First-principles data

compound, symmetry, case, theory, remark, result, experiment
orthorhombic CoPd3Ni2, Amm2, -, MACE-MPA-0 (machine-learned potential), -, modulus of rigidity (Hill average) 58.10 GPa; E_Hill 156.6 GPa; Hill-averaged Poisson ratio 0.348; vL (polycrystal) 4.934 km/s; shear sound speed (polycrystalline) 2.385 km/s; θD^el 335.8 K, -
hexagonal ordered GaTe0.5Se0.5, P63mc, +1.5% (0001) biaxial strain, PBE0@PBE, "doubtful: the step to a band edge, which was taken from another method's bands, may not hold here", theoretical energy band gap 0.79 eV, "GaTe0.5Se0.5 (alloy, monoclinic, C2/m): band gap 1.8 eV (nanostructure, photoluminescence)"
rhombohedral YGa3O6, R3, "(0001) plane strained biaxially by -3%, remaining dimensions unchanged", DFT-PBE, -, mean in-plane normal stress in the tension-positive convention -15.30 GPa, -
trigonal W3Co2Ni, P-3m1, -, EAM (force field), without LO-TO splitting, ω_max(Γ) 245 1/cm, -
tetragonal NbRu, -, at 10 gigapascals, PET-OMat-S (machine-learned potential), -, volume per atom 15.5 Å3/atom, NbRu (P4/mmm) at ambient pressure: volume 15.88 Å³/atom (diffraction)
rhombohedral C, R-3m, starting from R-3m structure 1, rev-vdW-DF2, -, crystal density 2.248 g/cm³; mean nearest-neighbor separation 1.423 Å; lattice parameter a 2.465 Å; cell length c 20.23 Å; shortest C nearest-neighbor distance 1.423 Å, "C (hexagonal diamond, P63/mmc): density 3.51 g/cm³ (theoretical density)"
PbO, -, 2D form, DFT-HSE06, -, electron affinity χ 2.04 eV, -
PbSr3F8, C2/m, -, PW91, doubtful, hole conductivity effective mass (directional harmonic mean) 5.002 m_e, -